Computed values

With revTPSS, we obtain for AgPdAl₂ [Fm3̄m] a V/N of 14.9 Å3/atom. Calculations on Rb₂LuBiS₄ [P2/m] (at 4 GPa) with r²SCAN+rVV10+SOC yield a V/N of 25.2 Å3/atom. With r²SCAN+SOC, we obtain for CsBiN [C2/m] (ε_biax = +1% in the (010) plane) a V/N of 38.1 Å3/atom. Calculations on MgSeO₄ [I4̄] (ε_biax = +1.5% in the (001) plane) with SevenNet-l3i5+D3(BJ) (machine-learned potential) yield a V/N of 18.5 Å3/atom. With HSE06, we obtain for Rh₂Sn₃Pb [Fmm2] a V/N of 20.0 Å3/atom. With r2SCAN, we obtain for KNaLiVSe₄ [I4̄] a V/N of 27.5 Å3/atom. Calculations on IrAuSn₄ [P4/mmm] with r²SCAN-L yield a V/N of 23.6 Å3/atom. When ZrNi2Si2 (I4/mmm) is measured, the volume is 13.61 Å³/atom (diffraction). Calculations on ZrNi₂Si₂ [I4/mmm] with PBEsol yield a V/N of 13.4 Å3/atom. With PET-OMAD-S+D3(BJ) (machine-learned potential), we obtain for BrI [Cmcm] a V/N of 32.4 Å3/atom. With optPBE-vdW, we obtain for BSe [Fmm2] a V/N of 17.2 Å3/atom. Calculations on Ru₅Co [P4/mmm] with PET-OMat-S (machine-learned potential) yield a V/N of 13.3 Å3/atom. With r²SCAN+D3(BJ), we obtain for VW₃ [Fm3̄m] a V/N of 15.0 Å3/atom. With PET-OMat-S (machine-learned potential), we obtain for WMo₄ [R3̄m] a V/N of 15.9 Å3/atom. Calculations on BaLuCuSe₃ [Cmcm] with PBEsol yield a V/N of 24.1 Å3/atom. With HISS, we obtain for MgPbSSe [C2/m] a V/N of 23.2 Å3/atom. In experiments on MgTe (P63mc), the volume is 33.00 Å³/atom (diffraction). With r²SCAN+D4, we obtain for MgTe [R3̄m] a V/N of 33.4 Å3/atom. With r²SCANh, we obtain for CsKCd₂SPo₂ [Cm] (ε_biax = +3.6% in the (001) plane) a V/N of 38.8 Å3/atom. Calculations on La₂Au₃Cu [Pmm2] with PBEsol yield a V/N of 22.6 Å3/atom. Calculations on CsAt [Pm3̄m] with PET-MAD-S 1.6 (machine-learned potential) yield a V/N of 55.5 Å3/atom. With SevenNet-l3i5 (machine-learned potential), we obtain for Si₃Ge₂C [Imm2] (remark: doubtful: it relaxed to a cell whose proportions differ from the given one's by over 8%) a V/N of 17.4 Å3/atom. In the lab, SiO2 (P3221) shows a volume of 12.58 Å³/atom (298 K, diffraction). With r2SCAN, we obtain for low quartz (SiO₂) a V/N of 12.7 Å3/atom. With PBEsol, we obtain for Y2ZnSnN4 [Pm] a V/N of 15.5 Å3/atom. With PBEsol, we obtain for SrCu2O3 [Pmmn] (-0.5% uniaxial strain along [001]) a V/N of 13.0 Å3/atom. Calculations on TiMo₂Ru₃ [P4/mmm] with r²SCAN+SOC yield a V/N of 14.6 Å3/atom. With MACE-MPA-0 (machine-learned potential), we obtain for Mg₅CdZn₂O₈ [P4/mmm] (at 10 GPa) a V/N of 9.9 Å3/atom. With r2SCAN, we obtain for Ag₅Sn [R32] (ε_biax = +2.4% in the (101̄0) plane) a V/N of 18.7 Å3/atom. Calculations on CaCdSi [Cmcm] with r²SCAN+rVV10 yield a V/N of 23.1 Å3/atom. Calculations on Ga₃BiSe₄Te₂ [Cm] with rVV10 yield a V/N of 28.9 Å3/atom. With LDA, we obtain for B2CS [I-42d] a V/N of 8.5 Å3/atom. Calculations on Cu₂In₄SbPTe₄ [C222] with r2SCAN yield a V/N of 30.3 Å3/atom. With r²SCAN+rVV10, we obtain for Co4N [Pm-3m] (-3% biaxial strain in the (111) plane) a V/N of 9.8 Å3/atom. With PBEsol, we obtain for MoCu [Pmma] a V/N of 13.4 Å3/atom.